Calculated properties

| compound | space group | case | theory | remark | result | lab value |
|---|---|---|---|---|---|---|
| BaAg3Ga | I4mm, no. 107 | - | PET-OMat-S (machine-learned potential) | without LO-TO splitting | ω_max(Γ) 155 cm-1 | - |
| Ag2ZnSnS4 | Pc | +1.5% biaxial strain in the (001) plane, other dimensions held | HSE06 | - | lowest Γ-point phonon frequency excluding acoustic modes (imaginary reported as negative) 38.36 cm-1 | - |
| ZrCo2As2 | I4/mmm | - | r2SCAN | - | atomic volume 15 Å^3/atom | - |
| AuIn2 | Fm-3m | +0.75% uniaxial strain along [110] | SOGGA11 | - | atomic volume 24 Å^3/atom | unstrained AuIn2 (Fm-3m): volume 22.91 Å³/atom (diffraction) |
| TaRhNi | P6_3/mmc, no. 194 | - | HISS | doubtful | density of states within about 0.2 eV of the Fermi energy 0.197 states/eV per atom | - |
| 2H-niobium disulphide | - | - | HISS | - | density of states within about 0.2 eV of the Fermi energy 0.752 states/eV per atom | - |
| Sr3Ta2O8 | R-3m, no. 166 | in the Ba3Ta2O8 lattice | r2SCAN | - | calculated min. direct gap 4.491 eV | - |
| V4CrFe | P4/mmm, no. 123 | - | HSEsol | - | atomic volume 12 Å^3/atom | - |
| Ba2ZrGeO6 | Fm-3m | - | PBEsol | - | density 6.791 g/cm^3; ⟨dNN⟩ 2.133 Å; a-axis length 8.056 Å; ⟨d⟩ from the Ge site to its 6 NNs 1.934 Å | - |
| LaIr2Ga2 | I4/mmm | - | r2SCAN | - | density of states within about 0.2 eV of the Fermi energy 0.422 states/eV per atom; modulus of rigidity (Hill average) 59.53 GPa; E_Hill 154.5 GPa; c11 207.4 GPa; c12 99.83 GPa; c13 88.05 GPa | - |
| ZnCdCu4O6 | Pmm2, no. 25 | - | AM05 | - | density of states within about 0.4 eV of the Fermi energy 0.325 states/eV per atom | - |
| 1T-manganese diselenide | P-3m1, no. 164 | +2.25% biaxial strain parallel to (0001), zero out-of-plane strain | LDA | - | magnetic moment per atom 1.0 μB per atom | MnSe2 (P-3m1): saturation moment per atom 1.3 μB (monolayer, film, approximate, MBE-grown on GaSe-seeded GaAs) |